Computed values

Ba2In2O5 [Ima2], -1.2% uniaxial strain along [100] | r²SCAN | lowest Γ-point phonon frequency excluding acoustic modes (imaginary reported as negative): 79.23 cm⁻¹ | direction-averaged optical dielectric constant: 4.160 | long-wavelength refractive index n∞ averaged over polarisation directions: 2.039
chalcopyrite zinc tin phosphide [I4̄2d, no. 122], biaxial ε∥ = +1%, (001) plane | GGA-PBEsol | lowest Γ-point phonon frequency excluding acoustic modes (imaginary reported as negative): 80.27 cm⁻¹ | directionally averaged lattice thermal conductivity κL at 300 K: 36.85 W/mK | phonon thermal conductivity κph in the plane normal to c at 300 K: 36.05 W/mK | lattice thermal conductivity κL along c at 300 K: 38.45 W/mK | average κL at 300 K (isotopically pure): 42.18 W/mK [experiment: unstrained ZnSnP2 (I-42d): thermal conductivity 4.2 W/(m K) (polycrystal, 300 K, flash thermal diffusivity)]
Ge₂Sn [I4̄m2, no. 119] | GGA-PBEsol | lowest Γ-point phonon frequency excluding acoustic modes (imaginary reported as negative): 49.00 cm⁻¹ | directionally averaged lattice thermal conductivity κL at 300 K: 20.35 W/mK | phonon thermal conductivity κph in the plane normal to c at 300 K: 21.47 W/mK | lattice thermal conductivity κL along c at 300 K: 18.12 W/mK | average κL at 300 K (isotopically pure): 22.00 W/mK
Li₂TlPO₄ [I4̄2m, no. 121] | HSEsol | lowest Γ-point phonon frequency excluding acoustic modes (imaginary reported as negative): 54.67 cm⁻¹
Hf2ZrS4Se2 [P3m1] | rVV10 | lowest Γ-point phonon frequency excluding acoustic modes (imaginary reported as negative): 19.59 cm⁻¹
rutile SnO2 [P42/mnm], +3% biaxial strain in the (100) plane | rigid-ion Morse (force field) | lowest Γ-point phonon frequency excluding acoustic modes (imaginary reported as negative): 167.0 cm⁻¹
indium vanadate [F4̄3m, no. 216] | r²SCAN | lowest Γ-point phonon frequency excluding acoustic modes (imaginary reported as negative): -56.04 cm⁻¹
CaAg₂Sn₃ [P6/mmm, no. 191], lattice parameters set to BaAg₂Sn₃ values | HSE | lowest Γ-point phonon frequency excluding acoustic modes (imaginary reported as negative): 16.25 cm⁻¹